Computed values

Q: What does DFT-PBE give for Cd4SSe3 (Pmmm)?
A: The mean atomic volume is 23.0 Å3/atom.

Q: What does vdW-DF-cx give for LiYAgP2 (Pmmm) (-1% uniaxial strain along [010])?
A: The mean atomic volume is 17.2 Å3/atom.

Q: What does DFT-PBEsol give for manganese metagermanate (R3c) (under an applied pressure of 2.5 GPa) (remark: not the ground state)?
A: The mean atomic volume is 9.8 Å3/atom.
In experiments on MnGeO3 (Pbca) at ambient pressure, the volume is 12.20 Å³/atom (diffraction).

Q: What does DFT-PBE give for Cu5NiSn2 (Pmm2) (-0.8% [010] uniaxial strain)?
A: The mean atomic volume is 14.2 Å3/atom.

Task: estimate the DFT-r2SCAN result for ordered Si0.1Ge0.9 (Imm2).
Answer: mean atomic volume 22.5 Å3/atom

Q: What does DFT-PBEsol give for lead hafnium oxide (I4/m)?
A: The mean atomic volume is 16.6 Å3/atom.
Experiment gives PbHfO3 (Pbam) a volume of 14.10 Å³/atom (100 K, diffraction).

Q: What does DFT-PBEsol give for ordered Ge0.75Si0.25 (R3m) ((11-20) plane strained biaxially by +2.4%)?
A: The mean atomic volume is 23.0 Å3/atom.

Q: What does DFT-PBEsol give for hexagonal Rb3Sb (P63/mmc) (+2.4% biaxial strain in the (0001) plane)?
A: The mean atomic volume is 49.6 Å3/atom.

Q: What does DFT-PBE give for PbWS4 (I4_1/a)?
A: The mean atomic volume is 26.9 Å3/atom.

Q: What does DFT-PBE give for Ta2TiC3 (C2/m) (-3% [100] uniaxial strain)?
A: The mean atomic volume is 10.7 Å3/atom.

Task: estimate the DFT-PBEsol result for LiCd5O3F5 (R3m).
Answer: mean atomic volume 14.9 Å3/atom

Q: What does DFT-r2SCAN give for Re2CuGa (P4/mmm)?
A: The mean atomic volume is 13.5 Å3/atom.

Task: estimate the PET-OMAD-S (machine-learned potential) result for HfZrNbN3 (P-3m1) (-2% [11-20] uniaxial strain).
Answer: mean atomic volume 11.1 Å3/atom

Task: estimate the DFT (LDA) result for ordered Ca3Si0.5Ge0.5N (Fm-3m).
Answer: mean atomic volume 20.7 Å3/atom

Q: What does DFT-r2SCAN give for stannite-type CZGeSe?
A: The mean atomic volume is 21.8 Å3/atom.
Experiment gives it a volume of 21.73 Å³/atom (diffraction).

Q: What does revPBE give for ScNbSn4 (F222) ((010) plane strained biaxially by +2%)?
A: The mean atomic volume is 23.7 Å3/atom.

Task: estimate the rigid-ion Morse (force field) result for ordered Zr0.5Ti0.5O2 (Cmmm) (+1.5% [010] uniaxial strain).
Answer: mean atomic volume 11.7 Å3/atom

Task: estimate the PET-OMat-S+D3(BJ) (machine-learned potential) result for AlB3N3P (Pmm2).
Answer: mean atomic volume 11.0 Å3/atom

Task: estimate the MACE-MPA-0 (machine-learned potential) result for Ge2Bi2Se2Te3 (Cm).
Answer: mean atomic volume 31.7 Å3/atom

Task: estimate the PET-OMAD-S (machine-learned potential) result for A15 Nb3Ga.
Answer: mean atomic volume 16.8 Å3/atom
Measurements on it find a volume of 17.21 Å³/atom (diffraction).

Task: estimate the DFT-PBEsol result for GaMgInO4 (R3m).
Answer: mean atomic volume 11.7 Å3/atom

Q: What does DFT-PBEsol give for gamma-HMnO2 (under an applied pressure of 4 GPa)?
A: The mean atomic volume is 7.8 Å3/atom.
Experimentally, HMnO2 (P21/c) at ambient pressure has a volume of 8.45 Å³/atom (diffraction).

Q: What does DFT-r2SCAN give for TaNbP2 (Imm2) (Imm2 order with 50% unlike pairs)?
A: The mean atomic volume is 15.8 Å3/atom.

Task: estimate the DFT-PBE result for LiAlZr2O6 (P4/mmm).
Answer: mean atomic volume 13.5 Å3/atom